Simulation summary

crystal  symmetry  case  expt.  theory  remark  result
rhombohedral In₂Al₂As₃Sb  R3m, rhombohedral  -  -  r²SCAN  -  cell length a 4.239 angstrom; cell length c 41.82 angstrom; calculated density 4.824 g/cm3; mean nearest-neighbour distance 2.546 angstrom; distance from arsenic to the closest atom in its first coordination shell 2.449 angstrom; distance from As to its farthest first-shell neighbor 2.638 angstrom
HfIrCuAl  Imm2  -  -  r²SCAN  -  cell length a 4.424 angstrom; unit-cell parameter b 4.426 angstrom; cell length c 6.243 angstrom; calculated density 12.53 g/cm3; mean nearest-neighbour distance 2.706 angstrom; average distance d_avg from Ir to the 8 nearest atoms 2.708 angstrom
cubic MgRh₂Si  Fm-3m, cubic  -  -  r²SCAN  -  cell length a 5.952 angstrom; calculated density 8.135 g/cm3; mean nearest-neighbour distance 2.577 angstrom
tetragonal YMo₂Si₂C  P4/mmm, tetragonal  -  -  r²SCAN  -  cell length a 4.202 angstrom; cell length c 5.289 angstrom; calculated density 6.206 g/cm3; mean nearest-neighbour distance 2.271 angstrom
trigonal AlPbO₃  P-31m, trigonal  -0.5% uniaxial strain along [11-20]  -  HSE  -  cell length a 5.041 angstrom; cell length c 6.685 angstrom; calculated density 6.390 g/cm3; mean nearest-neighbour distance 1.928 angstrom; distance from lead to the closest atom in its first coordination shell 2.063 angstrom; distance from Pb to its farthest first-shell neighbor 2.064 angstrom
orthorhombic Si₃Ge₂Sn  Imm2, orthorhombic  -  -  r²SCAN  -  cell length a 4.025 angstrom; unit-cell parameter b 4.028 angstrom; cell length c 17.18 angstrom; calculated density 4.152 g/cm3; mean nearest-neighbour distance 2.436 angstrom
rhombohedral LaYO₂  R-3m, rhombohedral  at 3 GPa  -  r²SCAN  -  cell length a 3.808 angstrom; cell length c 19.39 angstrom; calculated density 5.316 g/cm3; mean nearest-neighbour distance 2.231 angstrom; distance from yttrium to the closest atom in its first coordination shell 2.159 angstrom; distance from Y to its farthest first-shell neighbor 2.159 angstrom
BaScGeF  P4/nmm  +1% biaxial strain in the (110) plane  -  r²SCAN  -  cell length a 4.678 angstrom; cell length c 9.393 angstrom; calculated density 4.426 g/cm3; mean nearest-neighbour distance 2.711 angstrom; distance from fluorine to the closest atom in its first coordination shell 2.697 angstrom; distance from F to its farthest first-shell neighbor 2.697 angstrom
tetragonal CsNaLiTaS₄  I-4, tetragonal  at 3 GPa  -  r²SCAN  -  cell length a 6.879 angstrom; cell length c 8.545 angstrom; calculated density 3.877 g/cm3; mean nearest-neighbour distance 2.489 angstrom; distance from sulfur to the closest atom in its first coordination shell 2.267 angstrom; distance from S to its farthest first-shell neighbor 2.478 angstrom
tetragonal MgB₂GeN₄  I-42m, tetragonal  -  -  r²SCAN  -  cell length a 4.014 angstrom; cell length c 8.406 angstrom; calculated density 4.281 g/cm3; mean nearest-neighbour distance 1.713 angstrom; distance from germanium to the closest atom in its first coordination shell 1.853 angstrom; distance from Ge to its farthest first-shell neighbor 1.853 angstrom
rocksalt barium oxide  -  -  a = 5.539 Å (NaCl type, 298 K), density = 5.992 g/cm³  r²SCAN  -  cell length a 5.544 angstrom; calculated density 5.976 g/cm3; mean nearest-neighbour distance 2.772 angstrom; average distance d_avg from Ba to the 6 nearest atoms 2.772 angstrom
orthorhombic Li₂TaNbO₆  Amm2, orthorhombic  -  -  r²SCAN  -  cell length a 5.646 angstrom; unit-cell parameter b 6.562 angstrom; cell length c 7.541 angstrom; calculated density 4.562 g/cm3; mean nearest-neighbour distance 1.895 angstrom; distance from tantalum to the closest atom in its first coordination shell 1.785 angstrom
orthorhombic HfNi₂Cu₃  Cmmm, orthorhombic  -  -  r²SCAN  -  cell length a 4.713 angstrom; unit-cell parameter b 8.166 angstrom; cell length c 4.032 angstrom; calculated density 10.41 g/cm3; mean nearest-neighbour distance 2.443 angstrom; average distance d_avg from Hf to the 6 nearest atoms 2.722 angstrom
cubic lithium hexafluorotantalate  Fm-3m, cubic  -  -  HSE  -  cell length a 7.868 angstrom; calculated density 4.117 g/cm3; mean nearest-neighbour distance 1.920 angstrom
orthorhombic AlW₂Ti  Imm2, orthorhombic  -  -  r²SCAN  -  cell length a 3.284 angstrom; unit-cell parameter b 4.420 angstrom; cell length c 8.719 angstrom; calculated density 11.61 g/cm3; mean nearest-neighbour distance 2.658 angstrom; average distance d_avg from Al to the 14 nearest atoms 2.927 angstrom
TlAsF6  R-3  -  a = 7.55 Å (powder XRD)  r²SCAN  doubtful: two programs disagree under PBEsol  cell length a 7.471 angstrom
HRhS2  Pmn21  +2% biaxial strain in the (010) plane  -  HSE06+D3  -  cell length a 3.596 angstrom; unit-cell parameter b 7.631 angstrom; cell length c 4.681 angstrom; calculated density 4.345 g/cm3; mean nearest-neighbour distance 1.853 angstrom; distance from rhodium to the closest atom in its first coordination shell 2.365 angstrom
cubic MgTiIrGa  F-43m, cubic  -  -  HSE  -  cell length a 6.190 angstrom; calculated density 9.357 g/cm3; mean nearest-neighbour distance 2.680 angstrom; distance from titanium to the closest atom in its first coordination shell 2.680 angstrom; distance from Ti to its farthest first-shell neighbor 2.680 angstrom
tetragonal In₃BN₂P₂  P-4m2, tetragonal  -0.75% biaxial strain in the (001) plane  -  r²SCAN  -  cell length a 3.526 angstrom; cell length c 10.71 angstrom; calculated density 5.554 g/cm3; mean nearest-neighbour distance 2.127 angstrom; distance from boron to the closest atom in its first coordination shell 2.059 angstrom; distance from B to its farthest first-shell neighbor 2.059 angstrom
tetragonal V₂Sn  I4/mmm, tetragonal  at 9 GPa  -  r²SCAN  -  cell length a 3.201 angstrom; cell length c 8.723 angstrom; calculated density 8.197 g/cm3; mean nearest-neighbour distance 2.605 angstrom; distance from vanadium to the closest atom in its first coordination shell 2.533 angstrom; distance from V to its farthest first-shell neighbor 2.779 angstrom
Sn3GeSi  R3m  -  -  r²SCAN  -  cell length a 4.368 angstrom; cell length c 53.42 angstrom; calculated density 5.155 g/cm3; mean nearest-neighbour distance 2.604 angstrom; distance from silicon to the closest atom in its first coordination shell 2.405 angstrom; distance from Si to its farthest first-shell neighbor 2.652 angstrom
B3N2As  P3m1  at 2 GPa  -  r²SCAN  -  cell length a 2.839 angstrom; cell length c 7.077 angstrom; calculated density 4.550 g/cm3; mean nearest-neighbour distance 1.630 angstrom; distance from arsenic to the closest atom in its first coordination shell 1.888 angstrom; distance from As to its farthest first-shell neighbor 2.060 angstrom
KScSeTe  R3m  -  -  r²SCAN  -  cell length a 4.142 angstrom; cell length c 23.60 angstrom; calculated density 4.130 g/cm3; mean nearest-neighbour distance 2.942 angstrom; average distance d_avg from Se to the 3 nearest atoms 2.774 angstrom
D022 NbPd₃  -  -1.5% biaxial strain in the (110) plane  unstrained NbPd3 (D022, I4/mmm): a = 3.895, c = 7.913 Å  r²SCAN  -  cell length a 3.898 angstrom; cell length c 7.907 angstrom; calculated density 11.40 g/cm3; mean nearest-neighbour distance 2.717 angstrom; distance from niobium to the closest atom in its first coordination shell 2.717 angstrom; distance from Nb to its farthest first-shell neighbor 2.795 angstrom
AgGaO2  I-42d  +2.4% uniaxial strain along [110]  -  HSE  -  cell length a 5.167 angstrom; cell length c 8.236 angstrom; calculated density 6.333 g/cm3; mean nearest-neighbour distance 1.981 angstrom; distance from gallium to the closest atom in its first coordination shell 1.846 angstrom; distance from Ga to its farthest first-shell neighbor 1.848 angstrom
omega-titanium  -  +1.2% uniaxial strain along [1-100]  unstrained Ti (P6/mmm): a = 4.627, c = 2.83 Å (polycrystal, X-ray diffraction); unstrained Ti (α, hcp, P63/mmc): density = 4.51 g/cm³ (293 K)  r²SCAN  -  cell length a 4.604 angstrom; cell length c 2.821 angstrom; calculated density 4.643 g/cm3; mean nearest-neighbour distance 2.697 angstrom; distance from titanium to the closest atom in its first coordination shell 2.636 angstrom; distance from Ti to its farthest first-shell neighbor 3.017 angstrom
CsMgAuS2  Cmme  -  -  r²SCAN  -  cell length a 6.409 angstrom; unit-cell parameter b 14.21 angstrom; cell length c 6.021 angstrom; calculated density 5.068 g/cm3; mean nearest-neighbour distance 2.604 angstrom; average distance d_avg from S to the 3 nearest atoms 2.432 angstrom
monoclinic palladium diphosphide  C2/c, monoclinic  -2.4% uniaxial strain along [001]  unstrained PdP2 (C2/c): density = 5.638 g/cm³ (x-ray)  HSE  -  cell length a 6.932 angstrom; unit-cell parameter b 5.864 angstrom; cell length c 5.718 angstrom; calculated density 5.645 g/cm3; mean nearest-neighbour distance 2.236 angstrom; distance from phosphorus to the closest atom in its first coordination shell 2.199 angstrom
BaMoSbO6  P312  -  -  r²SCAN  -  cell length a 5.373 angstrom; cell length c 5.632 angstrom; calculated density 5.319 g/cm3; mean nearest-neighbour distance 2.052 angstrom
AgInAt4  I-4  -  -  r²SCAN  -  cell length a 6.673 angstrom; cell length c 12.45 angstrom; calculated density 6.367 g/cm3; mean nearest-neighbour distance 2.863 angstrom
trigonal TiSi₃C₄  P3m1, trigonal  +2.4% uniaxial strain along [0001]  -  r²SCAN  -  cell length a 3.117 angstrom; cell length c 10.65 angstrom; calculated density 3.340 g/cm3; mean nearest-neighbour distance 1.917 angstrom; distance from carbon to the closest atom in its first coordination shell 1.900 angstrom; distance from C to its farthest first-shell neighbor 2.124 angstrom
montroydite (mercuric oxide)  -  +2% biaxial strain in the (001) plane  HgO (Pnma): a = 6.612, b = 5.52, c = 3.521 Å (on the paper's own axes); unstrained HgO (montroydite, orthorhombic, Pnma): density = 11.14 g/cm³  HSE06+D3  -  cell length a 6.781 angstrom; unit-cell parameter b 5.831 angstrom; cell length c 3.565 angstrom; calculated density 10.21 g/cm3; mean nearest-neighbour distance 2.029 angstrom; distance from mercury to the closest atom in its first coordination shell 2.029 angstrom